- KNbF6 (space group P42/mcm): HSE06 calculated band gap E$_{g}$ 7.59 eV
- B1 Na2 O3 Rb1 (space group Pmmn): G0W0 with the Bethe-Salpeter equation (from r2SCAN) (remark: estimated for the indirect exciton, with the direct one at 5.78 eV) calculated optical bandgap at the G0W0/BSE level 5.50 eV
- B4 Hf1 Re1 (space group Cmmm): r²SCAN E$_{f}$ -0.55 eV per atom
- Al1 Cs1 O4 Ti1 (space group F-43m): r²SCAN volume per atom 19.7 Å^3/atom
- As1 N2 U2 (space group I4/mmm): r²SCAN magnetic moment 0.60 Bohr magnetons per atom
- Rb2HfS3 (space group Cmc21): PBE density 3.89 g/cm^3, cohesive energy per atom 4.36 eV per atom
- Co1 Li2 O4 Si1 (space group Pm): r2SCAN+U E$_{f}$ -2.43 eV per atom
- Ni1 Sb2 Tb1 (space group P4/nmm): r²SCAN volume per atom 22.3 Å^3/atom
- Ag1 Ba1 O1 S1 (space group C2/m): HSE06 E$_{f}$ -1.32 eV per atom
- Sr3Cd2As4 (space group C2/m): r²SCAN density 5.41 g/cm^3, decomposition energy ΔE$_{d}$ (compound minus competing phases) 15 meV per atom, cohesive energy per atom 3.11 eV per atom, Fermi-level density of states 0.09 per eV per atom
- Co2 Ga1 Mn4 Si1 (space group C2): r²SCAN largest atomic magnetic moment 3.41 μB, magnetization 1.89 T, unsigned degree of spin polarisation at E$_{F}$ 6 %, lowest energy among non-FM spin configurations, referenced to FM 60 meV per magnetic atom
- NbSe2Br2 (space group C2/m): HSE06 calculated band gap E$_{g}$ 1.73 eV
- Al2 Cu1 Zr1 (space group Cmcm): r²SCAN magnetic moment 0.00 Bohr magnetons per atom
- SrAl2Se4 (space group I422): r2SCAN+rVV10 volume per atom 26.4 Å^3/atom
- perovskite BaZrS$_{3}$ (space group Pnma): HSE06 HSE06 band gap 1.82 eV [measured: band gap 1.78 eV (powder, diffuse reflectance)]
- Cr1 O2 (space group Pa-3): r²SCAN E$_{f}$ -2.02 eV per atom [measured: Cr1 O2 (TiO2 type): formation enthalpy -598 kJ/mol]
- Bi1 Ni3 Pb1 S2 (space group R-3m): r²SCAN E$_{f}$ -0.33 eV per atom
- Au2 Hf1 Ni3 (space group Cc), ISPIN = 1: r²SCAN elastic shear modulus 79 GPa, elastic modulus (E) 209 GPa
- inverse Heusler Mn$_{2}$RuSn: r²SCAN density 8.86 g/cm^3, decomposition energy ΔE$_{d}$ (compound minus competing phases) 24 meV per atom, cohesive energy per atom 4.13 eV per atom, Fermi-level density of states 0.73 per eV per atom
- Mn1 Na1 O2 (space group Cmcm): r2SCAN+rVV10 largest atomic magnetic moment 3.00 μB, magnetization 0.00 T, lowest energy among non-FM spin configurations, referenced to FM -168.6 meV per magnetic atom [measured: Mn1 Na1 O2 (C2/m): ordered moment 2.92 μB (for Mn, neutron powder diffraction)]
- Ce1 Cs2 I6 (space group Fm-3m): r²SCAN volume per atom 48.5 Å^3/atom
- MnCoIrGe (space group R-3m): r²SCAN largest atomic magnetic moment 3.46 μB, magnetization 1.13 T, unsigned degree of spin polarisation at E$_{F}$ 88 %, lowest energy among non-FM spin configurations, referenced to FM 33 meV per magnetic atom
- perovskite RbMnF$_{3}$: r2SCAN+U density 4.29 g/cm^3, decomposition energy ΔE$_{d}$ (compound minus competing phases) -26 meV per atom [measured: density 4.3 g/cm³ (298 K, X-ray density)]
- Na2AuBi (space group Cmcm): r2SCAN+rVV10 density 7.19 g/cm^3, decomposition energy ΔE$_{d}$ (compound minus competing phases) -20 meV per atom, cohesive energy per atom 2.57 eV per atom